| crystal | symmetry | system | functional | remark | calculated band gap [eV] | lab value |
|---|---|---|---|---|---|---|
| ordered Sb$_2$Se$_{1.5}$Te$_{1.5}$ | Pm | - | HSE06 | doubtful: the k-points may have missed a band edge, or a crossing of bands | 0.82 | Sb2Se1.5Te1.5 (alloy): optical gap = 0.09 eV (optical properties) |
| HfZrO4 | Pc | - | LDA | - | 3.70 | - |
| gallium arsenide (GaAs) | Cmc2$_1$ | - | HSE06@PBE | - | 1.37 | GaAs (cubic, F-43m): band gap = 1.42 eV (direct) |
| ordered HfSnSe$_{1.5}$S$_{2.5}$ | Cm | - | r²SCAN+D3(BJ)-ATM | - | 1.06 | - |
| Al$_2$NP | R-3m | (10-10) facet, 5.5 Å thick film | r2SCAN | - | 0.00 | - |
| ordered PbS$_{0.8}$Se$_{0.2}$ | R-3m | - | r2SCAN | - | 0.74 | - |
| YSc$_2$N$_3$ | Immm | (001) facet, 4.9 Å thick film | PBE | - | 0.00 | - |
| WSSe | R3m | ultrathin sheet, 1L | HSE06@PBE | - | 2.28 | WSSe (R3m): optical gap = 1.84 eV (film, 1 layer, photoluminescence band centre) |
| Ti2FeCoO6 | R3 | - | PBEsol | - | 0.20 | - |
| TiMo | Cmmm | (100) surface, 11.1 Å film | PW91 | - | 0.00 | - |
| AgBiPI | R3m | (11-20) facet, 8.1 Å thick film | HSE06 | - | 1.18 | - |
| K$_2$PtC$_2$ | P-3m1 | (11-20) facet, 7.6 Å thick film | PBEsol | - | 0.36 | - |
| tetradymite-type Sb$_2$SeTe$_2$ | - | ultrathin sheet, number of layers: 2 | LDA | - | 0.34 | bulk Sb2SeTe2 (R-3m): band gap = 0.34 eV (296 K, optical transmission) |
| YInN$_2$ | I4$_1$/amd | (001) facet, 11.6 Å thick film | HSE06 | doubtful: the step to a band edge, which was taken from another method's bands, may not hold here | 0.80 | - |
| ordered Sn$_{1.5}$Ge$_{1.5}$H | - | ultrathin sheet, Cl-terminated in place of the outermost H | HSE06 | doubtful: the step to a band edge, which was taken from another method's bands, may not hold here | 0.00 | - |
| ordered ZnSe$_{0.25}$S$_{0.75}$ | P-43m | - | PBE+D3(BJ)+SOC | - | 1.98 | - |
| tetragonal SiS2 | I-42d | (110) surface, 10.0 Å film | HSE06@PBE | - | 3.58 | - |
| diamond cubic Si | Fd-3m | (110) surface, 7.7 Å film, hydrogen-capped | HSE06@PBE | - | 1.88 | bulk Si (adamantine, Fd-3m): band gap = 1.12 eV (300 K) |
| GeSiN$_2$O | Cc | (010) facet, 5.6 Å thick film | HSE06@PBE | - | 3.41 | - |
| BiSbTe$_3$ | - | ultrathin sheet | HSE06 | - | 1.18 | - |
| tin diselenide (SnSe$_2$) | I-42d | (110) facet, 13.4 Å thick film | PW91 | - | 1.16 | bulk SnSe2 (P-3m1): band gap = 1.23 eV (piezoreflectance and absorption) |
| chalcopyrite lithium gallium telluride | - | (110) facet, 9.1 Å thick film | HSEsol | - | 2.55 | bulk LiGaTe2 (chalcopyrite, I-42d): band gap = 2.41 eV (single crystal, 298 K) |
| CsLaS$_2$ | R-3m | - | HSE06 | - | 3.34 | - |
| ordered Hf$_{0.5}$Zr$_{0.25}$Ti$_{0.25}$NBr | Fmm2 | ultrathin sheet, 1L | HSEsol | - | 2.52 | - |